First-principles data

With r2SCAN+rVV10, we obtain for W2O2Se5 (space group C2/c) an average volume per atom of 22.3 Å3/atom.
Calculations on monoclinic Hg5P2Cl4 (space group #4) with r2SCAN+rVV10 yield a ρ of 6.56 g/cm3 and a cohesive energy Ec of 1.99 eV per atom.
Calculations on the (100) surface of Ti3SnB (space group Pm-3m) with r2SCAN+rVV10 yield a surface energy of 2.06 J m⁻².
With r2SCAN, we obtain for orthorhombic Ba3AlP3 (space group #64) a magnetic moment per atom of 0.00 μ_B/atom.
With PBEsol, we obtain for triclinic K2H2TeO5 (space group #2) a ρ of 3.24 g/cm3.
With our DFT code (r2SCAN), we obtain for GeSi:In (25% Si, N_In = 10^20.37 cm⁻³, T_growth = 425 °C) (remark: an upper limit) a decimal logarithm of the compensation charge density in cm⁻³ of 12.
Calculations on polycrystalline Cu containing 0.15% Y (grain size 120 nm, Σ5(310) boundaries) with PBE activation and segregation energies in a Korhonen-type stress, solute and void model yield a log10 lifetime (h) of 3.40.
With LDA, we obtain for full-Heusler YPd2Sb (compare: mixture) a volume in the local-density approximation of 18.39 Å3/atom and an E_f (LDA) of -0.885 eV per atom.
Calculations on monoclinic PbGeP2S6 (space group #4) with HSE06+D3 yield a magnetic moment per atom of 0.00 μ_B/atom.
Calculations on the (10-10) face of hexagonal TcRh (space group #187) with r2SCAN+rVV10 yield a surface energy of 3.30 J m⁻².
With r2SCAN, we obtain for rhombohedral MgAl2O4 (space group #166) a ρ of 3.26 g/cm3 and a cohesive energy Ec of 5.98 eV per atom. Experimentally, MgAl2O4 (Fd-3m) has a cohesive energy of 6.101 eV per atom. Experimentally, MgAl2O4 (spinel, Fd-3m) has a density of 3.578 g/cm³ (71.7 wt% Al2O3).
With r2SCAN+rVV10, we obtain for trigonal La2GeI2 (space group #164) an average volume per atom of 37.7 Å3/atom. When La2GeI2 (P-3m1) is measured, the volume is 37.29 Å³/atom (diffraction).
With HSE (25% exact exchange in Si, 33% in Ge) defect energies with mass action, we obtain for SiGe:Be (10% Ge, N_Be = 10^20.2 cm⁻³, T_growth = 850 °C) (remark: in holes, at the solubility limit) a log10 of the maximum achievable doping in cm⁻³ of 15.19.
With PBEsol, we obtain for ⅔ OH + ⅓ F on diamond (111) at +1% strain an E_graft of 1.08 eV per site.
With r2SCAN, we obtain for rhombohedral KPd2Ag (space group #166) a ρ of 7.39 g/cm3, a cohesive energy Ec of 3.03 eV per atom and a total density of states (TDOS) at EF of 0.36 per eV per atom.
With r2SCAN, we obtain for orthorhombic ZrGeSi2 (space group #63) a formation energy of -0.44 eV per atom.
With VASP (PBEsol with hybrid band edges), we obtain for Cu2O doped to 10^17 cm⁻³ with lithium and grown at 900 °C with the anion chemical potential a fraction 0 of the way from the anion-poor to the anion-rich limit a decimal logarithm of the compensation charge density in cm⁻³ of 18.88 and a supersaturation Δμ of -0.986 eV.
Calculations on chabazite-type SiO2 with 12 sulfur bridges with our DFT code (PBE-D3) yield an optical index n of 1.671, an εs of 4.32 and a ρ of 1.76 g/cm3.
Calculations on Si: silicon with 1 As added and 2 Si removed, structure e92255 with our DFT code (PBEsol) yield an E − E_start of -0.11 eV.
Calculations on the (10-1) surface of Na3Mg2SbO6 (space group C2/m) with r2SCAN+rVV10 yield a surface energy of 1.11 J m⁻².
Calculations on Pd3Ag/Ir(111) under −0.5% strain at 180 °C with our DFT code (PBE) yield a lowest energy of exchange with the subsurface layer of 1.11 eV, an adsorption energy of CO of -1.46 eV, an atop M–CO stretch frequency of 438 cm⁻¹ and a C–O stretching wavenumber of CO adsorbed at a top site of 2052 cm⁻¹.
Calculations on AuThTe (space group P4/nmm) with r2SCAN+rVV10 yield a theoretical band gap of 0.00 eV.
With r2SCAN+rVV10, we obtain for orthorhombic Rb5TeCl3 (space group #63) an average volume per atom of 38.7 Å3/atom.
With HSE06, we obtain for rhombohedral Li12Te5I2 (space group #166) a theoretical smallest direct band-gap energy Eg,dir of 4.00 eV.